First-principles data

r2SCAN gives LaO₈Ta₂Y (space group No. 82) (remark: doubtful) a hole effective mass (harmonic mean over directions) of 1.984 m_e. PET-OMat-S (machine-learned potential) predicts that CaMgAu2Si2 (space group P-3m1) (remark: without LO-TO splitting) has a top zone-centre optical mode of 279 cm⁻¹. OFR2 gives Au₄W (space group No. 166) an atomic volume of 16.8 A^3/atom. r2SCAN gives Al₃IrTa₂ (space group No. 194) (at 8 GPa) a length of lattice vector a of 5.065 Å, a lattice parameter c of 7.947 Å, a mass per unit volume of 11.95 g/cc, a mean NN distance of 2.604 Å, a shortest Ta–neighbor distance in the first coordination shell of 2.848 Å and a maximum distance from Ta to its first-shell neighbors of 3.133 Å. HSE06 predicts that Cu₂InY₂ (space group No. 127) (uniaxially strained by +1.6% along [110]) has a computed band-gap energy of 0.00 eV. HSE06 gives As₄GeIn₂Zn (space group No. 121) a computed Eg^dir of 0.647 eV and a hole effective mass (harmonic mean over directions) of 0.099 m_e. SevenNet-0 (machine-learned potential) predicts that CoRh₅ (space group No. 123) has a heat of formation of 0.05 eV per atom. LDA+SOC gives MgMnPt2N (space group P4/mmm) (remark: not the ground state) a magnetic moment of 0.41 Bohr magnetons per atom. rev-vdW-DF2 predicts that Hf₃PtTe₈ (space group No. 164) has a heat of formation of -0.70 eV per atom. rVV10 predicts that carbon dioxide-III has an atomic volume of 14.0 A^3/atom. In experiments on CO2 (Pa-3), the volume is 14.82 Å³/atom (150 K, diffraction). PBEsol gives Br₅ClCs₂Zr (space group No. 107) (remark: doubtful) an average electron effective mass of 1.45 m_e. r2SCAN predicts that BaBi₄Ga₂MgSr (space group No. 8) has a mean radius of the first coordination shell around the bismuth site of 2.913 Å. r2SCAN predicts that BIn₂LaMn₂ (space group No. 123) (using the LaRu₂In₂B cell parameters) has a N(E) within ~0.2 eV of EF of 0.594 states/eV per atom, a spin polarization near the Fermi level of -1.88 % and a max. atomic spin moment ms of 3.245 μ_B. r2SCAN gives Co₃GeHf₂ (space group No. 194) (remark: doubtful: it includes the strain energy of another functional's geometry) a heat of formation of -0.43 eV per atom. HSE06 predicts that rhombohedral lanthanum aluminum oxide (space group No. 167) (biaxially strained by +2% in the (101̄0) plane) has a lattice parameter c of 13.32 Å, a mass per unit volume of 6.395 g/cc, a mean NN distance of 2.029 Å, a shortest O–neighbor distance in the first coordination shell of 1.899 Å, a maximum distance from O to its first-shell neighbors of 1.935 Å and a perpendicular strain ε⊥ along the (101̄0) normal of -1.386 %. When unstrained LaAlO3 (rhombohedral perovskite, R-3c) is measured, the density is 6.51 g/cm³. When unstrained LaAlO3 (rhombohedral, R-3c) is measured, a = 5.364, c = 13.11 Å. r2SCAN predicts that BFe₂Ni (space group No. 82) (uniaxially strained by -0.5% along [001]) has an atomic volume of 9.6 A^3/atom. MS-PBEl gives Fe₃GaMg₂ (space group No. 166) an atomic volume of 14.9 A^3/atom. r2SCAN gives ScAg2GaS4 (space group P1) a mass per unit volume of 4.177 g/cc, a mean NN distance of 2.378 Å, a length of lattice vector a of 6.778 Å, a b of 6.875 Å and a lattice parameter c of 12.93 Å. PBEsol+D3 predicts that BeZn2Se2Te (space group P3m1) (+2.25% biaxial strain in the (10-10) plane) has a computed Eg^dir of 0.342 eV. HSE06 gives MoTi₄ (space group No. 87) a computed band-gap energy of 0.00 eV. N12 gives Bi₂O₂S (bismuth oxysulphide) (space group No. 58) a lowest photon energy hν with α ≥ 10 μm⁻¹ of 2.075 eV, a reflectance (589 nm) of 38.07 %, a RI at 589 nm of 4.148, a k (589 nm) of 0.537, a RI at 193 nm of 1.235 and a k (193 nm) of 2.016. PBEsol predicts that Co₄CuRhTi₂ (space group No. 123) (at 10 GPa) has a length of lattice vector a of 3.594 Å, a lattice parameter c of 13.87 Å, a mass per unit volume of 9.234 g/cc and a mean NN distance of 2.478 Å. PBEsol predicts that ClF₆Na (space group No. 166) (remark: doubtful: the cell is unstable against strain in DFT) has a C11 of 34.57 GPa, a C12 of 18.58 GPa, a C13 of 5.00 GPa, a C33 of 50.22 GPa and a C44 of -125.7 GPa. HSE06 predicts that BaO₆RuScSr (space group No. 216) (remark: not the ground state) has a computed band-gap energy of 1.87 eV. r2SCAN+D3(BJ) gives Ga₂In₂O₃Te₃ (space group No. 8) a computed band-gap energy of 0.00 eV. HSE06 predicts that Mg2HfGeO6 (space group R3) (R3 order with 100% unlike pairs) has a computed band-gap energy of 6.41 eV. LDA (VWN) predicts that In₂Se (diindium selenide) (space group No. 164) has a N(E) within ~0.2 eV of EF of 0.306 states/eV per atom. PET-MAD-S 1.6 (machine-learned potential) gives MoV₁₁ (space group No. 71) an atomic volume of 13.7 A^3/atom. HSE06 gives CdMgSe₂ (space group No. 59) (remark: doubtful) a lowest photon energy hν with α ≥ 10 μm⁻¹ of 2.426 eV and a k (589 nm) of 0.268. r2SCAN predicts that Ag₂S₄SiZn (space group No. 7) has an atomic volume of 20.8 A^3/atom. SevenNet-l3i5 (machine-learned potential) predicts that ZrNb3CrN5 (space group Imm2) has an atomic volume of 10.8 A^3/atom. r2SCAN+D3(BJ) predicts that Cl₁₀H₆Pb₄Si₄ (space group No. 2) has an average electron effective mass of 0.99 m_e.